SmBiW2O9 (Pnma): theory against experiment

### Volume
| source | value | notes |
|---|---|---|
| revPBE+D3 | 14.33 Å³/atom | calculated |
| r²SCAN+D3 | 14.03 Å³/atom | calculated |
| MS2 | 14.06 Å³/atom | calculated |
| DFT-r2SCAN | 14.17 Å³/atom | calculated |
| DFT-PBEsol | 14.01 Å³/atom | calculated |
| vdW-DF-cx | 14.07 Å³/atom | calculated |
| optB86b-vdW | 14.2 Å³/atom | calculated |
| revTPSS | 14.26 Å³/atom | calculated |
| DFT-HSE06 | 14.2 Å³/atom | calculated |
| DFT-PBE | 14.62 Å³/atom | calculated |
| PBE0 | 14.19 Å³/atom | calculated |
| DFT (LDA) | 13.58 Å³/atom | calculated |
| AM05 | 14.15 Å³/atom | calculated |
| PBE+U | 14.6 Å³/atom | calculated |
| lab | 14.09 Å³/atom | 293 K, diffraction |